First-principles data

| Compound | Space group | System | experimental value | Method | Remark | Result |
|---|---|---|---|---|---|---|
| MnCoPdNi | Pmm2, No. 25 | +1% (010) biaxial strain | - | DFT (PBE) | - | volume 12.9 Å³ per atom |
| SrGeO3 | R32, No. 155 | under an applied pressure of 20 GPa | - | MACE-MPA-0 (machine-learned potential) | without LO-TO splitting | highest zone-center phonon frequency 805 cm⁻¹ |
| CoNi2Si6 | Immm | +1.5% uniaxial strain along [100] | - | DFT (PBEsol) | - | volume 12.8 Å³ per atom |
| La3ScO6 | P3m1 | - | - | DFT (PBEsol) | - | volume 14.7 Å³ per atom |
| InAgTe2 | P-421m, No. 113 | - | InAgTe2 (I-42d): volume 33.02 Å³/atom (diffraction) | DFT-LDA | - | volume 27.6 Å³ per atom |
| Hg8SSe3Te4 | C2/m, No. 12 | - | - | PET-MAD-S 1.6 (machine-learned potential) | - | lowest optical phonon at the zone centre (negative if imaginary) -71.90 cm⁻¹ |
| SnSiO4 | F-43m | at 1.5 GPa | - | GW (G0W0 from LDA) | - | calculated band gap 6.30 eV |
| Ga2PAs | P3m1 | - | - | GFN1-xTB (tight binding) | - | volume 23.2 Å³ per atom |
| ZnO | P63/mmc | - | - | SevenNet-l3i5+D3(BJ) (machine-learned potential) | - | energy relative to the wurtzite structure 270.3 meV/atom |
| Pd2GeSi | P4mm, No. 99 | under +2.25% shear between [110] and [001] | - | r2SCAN meta-GGA | - | density of states within about 0.2 eV of the Fermi level 0.227 states/eV per atom; mean Fermi velocity 7.832 10⁵ m/s; energy relative to the unstrained cell 1.702 meV/atom; shear stress 1.587 GPa |
| MgZnO2 | P3m1, No. 156 | under uniaxial strain of +1.2% in the [0001] direction | - | rev-vdW-DF2 | - | uniaxial stress, positive in tension 1.365 GPa |
| 4H-Si | P63/mmc | - | Si (diamond structure, Fd-3m): bulk modulus 102 GPa (single crystal) | GFN1-xTB (tight binding) | - | bulk modulus 83 GPa |
| Pb3Zr2Te7 | I4/mmm, No. 139 | - | - | DFT (PBEsol) | - | volume 32.8 Å³ per atom |
| TiMoC2 | P4/mmm, No. 123 | - | - | PET-OMAD-S (machine-learned potential) | - | elastic constant C44 118.7 GPa; Poisson's ratio (Hill average) 0.269; longitudinal speed of sound in a polycrystal 8.308 km/s; transverse speed of sound in a polycrystal 4.673 km/s; elastic Debye temperature 718.6 K |
| MnS | P63/mmc, No. 194 | under uniaxial strain of -2.4% in the [11-20] direction | unstrained MnS (F-43m): volume 21.95 Å³/atom (diffraction) | DFT (PBE) | - | volume 15.8 Å³ per atom |
| NbW3Se4Te4 | Pm | +1.5% shear strain between [010] and [100] | - | PBE+D3(BJ) | - | energy relative to the unstrained cell 0.999 meV/atom; shear stress 0.912 GPa |
| RbCdBr3 | P63mc, No. 186 | - | - | r2SCAN meta-GGA | doubtful | hole mass (harmonic mean over directions) 0.970 m_e |
| NaLaTiTaO6 | F-43m, No. 216 | - | - | CHGNet 0.3.0 (machine-learned potential) | - | lowest optical phonon at the zone centre (negative if imaginary) -175.0 cm⁻¹ |
| K2ReF4Cl2 | P4/mmm, No. 123 | under an applied pressure of 4.5 GPa | - | DFT (PBE) | - | lattice constant a 4.176 Å; lattice constant c 9.400 Å; density 4.167 g/cm³; mean distance to the nearest neighbour 2.427 Å; shortest distance from Cl to its first shell of neighbours 2.953 Å; longest distance from Cl to its first shell of neighbours 2.964 Å |
| GeSi5N8 | Pm, No. 6 | -1.5% (001) biaxial strain | - | PBE+D3(BJ) | - | mean electron effective mass 0.74 electron masses |
| YScAlN3 | Imm2, No. 44 | under uniaxial strain of +3.6% in the [001] direction | - | r2SCAN meta-GGA | - | mean electron effective mass 0.35 electron masses |
| 3C-SiC | - | -3% (111) biaxial strain | unstrained SiC (3C, F-43m): hole mass 0.45 m_e | DFT (PBEsol) | - | hole mass (harmonic mean over directions) 0.517 m_e |
| AuCu9Ga2 | P3m1, No. 156 | - | - | SevenNet-l3i5 (machine-learned potential) | - | elastic constant C44 27.80 GPa |
| cinnabar HgTe | P3121, No. 152 | under an applied pressure of 1 GPa | HgTe (zinc blende, F-43m): highest zone-centre phonon 116 cm⁻¹ (film, 1.5 K, resonant Raman scattering) | PW91 | without LO-TO splitting | highest zone-center phonon frequency 159 cm⁻¹ |